DFT results

1. hexagonal ScRh3Si2 [P6/mmm]: r²SCAN energy of formation -0.94 eV per atom
2. monoclinic PbS3 [P21/m]: r2SCAN+rVV10 energy of formation -0.25 eV per atom
3. La9Ni5O19 [P4/mmm]: r²SCAN energy of formation -2.89 eV per atom
4. Hf2Fe7 [C2/m]: r²SCAN energy of formation -0.15 eV per atom
5. orthorhombic SmAgAs2 [Pnma]: r²SCAN energy of formation -0.90 eV per atom
6. orthorhombic Rb2NpF6 [Cmcm]: r²SCAN energy of formation -3.63 eV per atom
7. orthorhombic Pr2Co2Al [Immm]: r²SCAN energy of formation -0.12 eV per atom
8. Ti4ZnIn3 [P4/mmm]: r²SCAN energy of formation -0.26 eV per atom
9. triclinic TaZn7Ge8As12P4 [P1]: r²SCAN energy of formation -0.17 eV per atom
10. tetragonal Ca5Pd2Bi [I4/mcm]: r²SCAN energy of formation -0.72 eV per atom
11. monoclinic Zn2Si2AsP3 [C2]: r²SCAN energy of formation -0.37 eV per atom
12. rhombohedral K5BrCl4 [R-3m]: r²SCAN energy of formation -2.19 eV per atom
13. tetragonal TaMoN [P4/nmm]: r²SCAN energy of formation -0.89 eV per atom
14. BiSbTe3 [R3m]: vdW-DF-cx energy of formation -0.17 eV per atom
15. orthorhombic In2AlP3 [Imm2]: r2SCAN+rVV10 energy of formation -0.47 eV per atom
16. LaAsO3 [P21/m]: r2SCAN+rVV10 energy of formation -2.72 eV per atom
17. rhombohedral Ca2MgPt3 [R-3m]: r²SCAN energy of formation -0.98 eV per atom
18. tetragonal La16RuPd31B32C16 [I-42m]: r²SCAN energy of formation -0.58 eV per atom
19. Aurivillius-phase CaBi2Nb2O9: r²SCAN energy of formation -2.51 eV per atom
20. tetragonal ZrNbCu [P4/nmm]: r²SCAN energy of formation -0.08 eV per atom
21. orthorhombic Al2SnO5 [Cmcm]: r2SCAN0 energy of formation -2.71 eV per atom
22. monoclinic Er4OsBr4 [C2/c]: r²SCAN energy of formation -1.49 eV per atom
23. 2H-TaS2: r2SCAN+rVV10 energy of formation -1.21 eV per atom [experiment: formation enthalpy -354 kJ/mol (powder, Kubaschewski's thermochemical tables)]
24. trigonal AlGeO3 [P-31m]: r2SCAN+rVV10 energy of formation -2.51 eV per atom